Calculated properties

## RaGa2Br6 (R3), sheet, 1 layer
r²SCAN+D3(BJ)+SOC results
formation energy per atom: -1.52 eV/atom

## ordered Ba0.5Sr2.5InGaSn2 (C2, #5)
MACE-MPA-0 (machine-learned potential) results
formation energy per atom: -0.57 eV/atom

## ordered NbW0.8Mo0.2 (P4/mmm, #123)
r2SCAN meta-GGA results
formation energy per atom: -0.05 eV/atom

## ScPdCu2Ni2 (Imm2, #44)
DFT-LDA results
remark: doubtful: it includes the strain energy of another functional's geometry
formation energy per atom: -0.38 eV/atom

## Ca2PtAl3 (R-3m)
optB88-vdW results
remark: doubtful: it includes the strain energy of another functional's geometry
formation energy per atom: -0.69 eV/atom

## NiPt5Al2 (I4/mmm, #139)
HSE06 hybrid DFT results
formation energy per atom: -0.86 eV/atom

## Hf3Cu4SiGe (P-6)
r²SCAN-L results
formation energy per atom: -0.44 eV/atom

## LiH3S2 (C2/m, #12)
DFT-LDA results
remark: doubtful: it includes the strain energy of another functional's geometry
formation energy per atom: -0.55 eV/atom

## BiSb3SeTe5 (Cm)
r²SCAN+D3(BJ) results
formation energy per atom: -0.19 eV/atom

## In2GeSTe2 (I4mm, #107)
HSE06 hybrid DFT results
remark: doubtful: it includes the strain energy of another functional's geometry
formation energy per atom: -0.22 eV/atom

## Rb3ScF6 (Fm-3m)
SevenNet-0 (machine-learned potential) results
formation energy per atom: -3.26 eV/atom

## Na3TlI4 (Cmmm, #65)
SCAN results
formation energy per atom: -1.37 eV/atom

## CdSbO2F (P21/m, #11)
PBEsol+D3(BJ) results
remark: doubtful: it includes the strain energy of another functional's geometry
formation energy per atom: -1.56 eV/atom

## MgSnPAs (Cc, #9)
optPBE-vdW results
remark: doubtful: it includes the strain energy of another functional's geometry
formation energy per atom: -0.35 eV/atom

## Ta2Nb2CrN5 (I4mm)
r2SCAN meta-GGA results
remark: not the ground state
formation energy per atom: -1.05 eV/atom

## V3CrAl2C2 (P3m1, #156)
DFT-LDA results
remark: doubtful: it includes the strain energy of another functional's geometry
formation energy per atom: -0.49 eV/atom

## ordered In0.375Ga0.625P0.5As0.5 (Cm, #8)
LAK results
remark: doubtful: it includes the strain energy of another functional's geometry
formation energy per atom: -0.45 eV/atom

## MgPt3Ga3 (R-3, #148)
r2SCAN meta-GGA results
formation energy per atom: -0.71 eV/atom

## Cu3Si (P63/mmc)
r²SCAN+D4 results
formation energy per atom: -0.07 eV/atom
experimental value: Cu3Si (phase not stated): formation enthalpy = -13.6 kJ/mol

## LaYBi (I4/mmm)
r2SCAN meta-GGA results
formation energy per atom: -0.82 eV/atom

## CuAgHgSiS4 (Pc, #7)
DFT (PBEsol) results
formation energy per atom: -0.40 eV/atom

## Ir4Sb3AsTe4 (P1, #1)
DFT (PBEsol) results
remark: doubtful: two programs disagree under PBEsol
formation energy per atom: -0.43 eV/atom

## ordered SrCuSc0.75Al0.25N (I4mm, #107)
r²SCAN+D3(BJ)-ATM+SOC results
remark: doubtful: it includes the strain energy of another functional's geometry
formation energy per atom: -0.59 eV/atom

## Ca3Ag2AuPSb2 (Amm2, #38)
DFT (PBEsol) results
formation energy per atom: -0.73 eV/atom

## Ga2TeSe (Pnma), sheet, 1 layer
r²SCAN+D3(BJ) results
formation energy per atom: -0.48 eV/atom

## gamma-MnSe
PET-OMat-S+D3(BJ) (machine-learned potential) results
remark: not the ground state
formation energy per atom: -0.36 eV/atom
experimental value: MnSe (Fm-3m): formation enthalpy = -156 kJ/mol (give or take 0.054, at 298 K, by Knudsen effusion)

## Au2Pd3Sn2 (C2/m, #12)
r²SCAN+SOC results
formation energy per atom: -0.30 eV/atom

## In2AlAs2Sb (I-4m2)
r²SCAN+SOC results
remark: doubtful: it includes the strain energy of another functional's geometry
formation energy per atom: -0.37 eV/atom

## La2TeH4 (R-3m, #166)
DFT-LDA results
remark: doubtful: it includes the strain energy of another functional's geometry
formation energy per atom: -1.00 eV/atom

## YbB6 (Pm-3m)
DFT (PBEsol) results
formation energy per atom: -0.46 eV/atom

## Ti2CuAlPt (Amm2, #38)
PET-OMat-S (machine-learned potential) results
formation energy per atom: -0.54 eV/atom

## SrIr2Si2 (I4/mmm)
r2SCAN meta-GGA results
formation energy per atom: -0.96 eV/atom